Computed values

At the r2SCAN meta-GGA level, Pt2PbSb in P-6m2 shows a magnetic moment per atom of 0.00 μB/atom.

According to r2SCAN meta-GGA, La<sub>2</sub>CF in P-3m1 has a formation energy per atom of -1.65 eV/atom.

According to r²SCAN+rVV10, for the best-conducting or the mean polarisation, Ca2AuN in No. 63 has an energy of the lowest-lying plasmon mode for the most conducting or the mean polarization of 1.01 eV.

At the DD-r²SCANH level, NaSc(SO4)2 in No. 12 shows a calculated band gap E<sub>g</sub> of 8.82 eV.

According to r2SCAN meta-GGA, Li2PdCu in P-6m2 has a magnetic moment per atom of 0.00 μB/atom.

According to phonons at Γ and the response to a field (PBEsol), the samarium silver selenide SmAgSe<sub>2</sub> in P3m1 (temperature: 300, carriers: holes, doping: 19) has a static relative permittivity supplied to AMSET of 17.0 and an effective POP energy of 23 meV.

According to phonons at Γ and the response to a field (r²SCAN), CuAlSeS in I2<sub>1</sub>2<sub>1</sub>2<sub>1</sub> (temperature: 300, bands: hse06, carriers: holes, doping: 19) has a static relative permittivity supplied to AMSET of 8.4 and an effective POP energy of 45 meV.

At the r²SCAN+rVV10 level, ZnZrNb2O8 in P2 shows an average volume per atom of 11.5 Å³ per atom.

Experimentally, Ta2O5 (phase not stated) has a density of 8.2 g/cm³ (given as specific gravity) and a cohesive energy of 7.16 eV per atom (atomization enthalpy at 298 K, from measured heats, thermochemical cycle). According to r2SCAN meta-GGA, ditantalum pentoxide (Ta<sub>2</sub>O<sub>5</sub>) in C2/m has a ρ of 7.59 g/cc, a decomposition energy (negative if stable) of 14 meV/atom and an atomization energy per atom of 7.38 eV/atom.

At the r²SCAN+D4 level, Y2CI2 in P-3m1 shows a ρ of 5.39 g/cc and a decomposition energy (negative if stable) of -11 meV/atom.

At the r2SCAN meta-GGA level, LiAl7Si2N10 in P21 shows a r2SCAN electronic dielectric constant of 4.17.

According to HSE06 hybrid DFT, Ga<sub>2</sub>SbP in P-4m2 has a calculated E<sub>g</sub>^dir of 0.82 eV, a ρ of 4.97 g/cc and a decomposition energy (negative if stable) of 78 meV/atom.

As measured, YCl3 (C2/m) has a volume of 31.05 Å³/atom (diffraction). According to vdW-DF-cx, YCl3 in P63/mcm has an average volume per atom of 32.1 Å³ per atom.

At the a fit to the RPA's screening (on r²SCAN's bands) level, NaCl-type sodium iodide shows a range-separation parameter μ of 1.13 Å⁻¹.

At the r2SCAN meta-GGA level, the calcium lead telluride CaPb<sub>3</sub>Te<sub>4</sub> in Pm-3m shows an average volume per atom of 34.4 Å³ per atom.

When As2S3 (P21/c) is measured, the volume is 23.14 Å³/atom (diffraction). According to r²SCAN+rVV10, arsenious sulfide (As<sub>2</sub>S<sub>3</sub>) in Cmc2<sub>1</sub> has an average volume per atom of 25.1 Å³ per atom.

At the HSE06 hybrid DFT level, the sodium copper zirconium sulfide Na<sub>2</sub>Cu<sub>2</sub>ZrS<sub>4</sub> in C2/m shows a calculated band gap E<sub>g</sub> of 0.68 eV.

At the phonons alone in r²SCAN, at 300 K level, LaScSi<sub>2</sub>H<sub>2</sub> in Amm2 shows an electron MFP at 300 K from r²SCAN of 12.7 nm.

At the HSE06+D3 level, HfSiTe<sub>4</sub> in Cmc2<sub>1</sub> shows a calculated E<sub>g</sub>^dir of 0.67 eV, a ρ of 7.48 g/cc and a decomposition energy (negative if stable) of -16 meV/atom.

According to r2SCAN meta-GGA, the Na-Li-Hg compound Na<sub>6</sub>Li<sub>2</sub>Hg in P4/nmm has a ρ of 2.15 g/cc, a decomposition energy (negative if stable) of 19 meV/atom, an atomization energy per atom of 1.21 eV/atom and a DOS(E<sub>F</sub>) of 0.41 per eV per atom.

At the r²SCAN+rVV10 level, the potassium magnesium phosphide KMgP in P4/nmm shows a formation energy per atom of -0.82 eV/atom.

According to DFT (PBE), Ti2TaAl in Fm-3m has a ρ of 7.48 g/cc, a decomposition energy (negative if stable) of 75 meV/atom, an atomization energy per atom of 5.71 eV/atom and a DOS(E<sub>F</sub>) of 1.02 per eV per atom.

According to HSE06+D3, the lithium zirconium chloride LiZrCl<sub>4</sub> in P2/m has a calculated E<sub>g</sub>^dir of 1.55 eV, a ρ of 3.12 g/cc and a decomposition energy (negative if stable) of 25 meV/atom.

According to r2SCAN meta-GGA, the potassium tungsten oxide KW<sub>2</sub>O<sub>6</sub> in P4/mmm has a magnetic moment per atom of 0.00 μB/atom.